{"compound": "H₃TeCCl₃", "space_group": "P2₁/c, No. 14", "system": "uniaxial strain ε = +1% along [010]", "method": "rev-vdW-DF2", "volume [Å³/atom]": 18.6, "experiment": "unstrained H3TeCCl3 (P21/c): volume 18.84 Å³/atom (diffraction)"}
{"compound": "Fe3TlTe3", "space_group": "P63/m", "method": "DFT-LDA", "volume [Å³/atom]": 21.4, "experiment": "volume 22.84 Å³/atom (diffraction)"}
{"compound": "Cu4AgCl5", "space_group": "Immm", "method": "GGA-PBE", "volume [Å³/atom]": 18.4}
{"compound": "TiPtSi", "space_group": "Pnma, No. 62", "method": "GGA-PBEsol", "volume [Å³/atom]": 14.5}